First-principles data

GGA-PBEsol run on Be₆NiZn(112̄0) (R3̄m), 3.7 Å thick film finished: density of states within about 0.2 eV of the Fermi energy = 0.347 states/eV per atom
HSE06 run on TaMo (I4/mmm), Nb substituting for Ta (8-fold site), 1 in 16 finished: ΔE_sub = 0.10 eV
DD-RSH-CAM run on M-GdNbO₄, Re_Nb defect, 12.5% Re substitution (remark: doubtful) finished: calculated largest Eg near the Fermi energy = 3.619 eV [measured: undoped GdNbO4 (monoclinic fergusonite, C2/c): band gap = 4.93 eV (powder, UV-vis diffuse reflectance)]
r²SCAN run on Ca2RuPt3Si4 (P-4m2), neutral Ru-on-Pt antisite (5-fold site), 30-atom cell finished: mean outward relaxation of the nearest neighbours around the defect = -0.054 Å, maximum host-atom displacement = 0.067 Å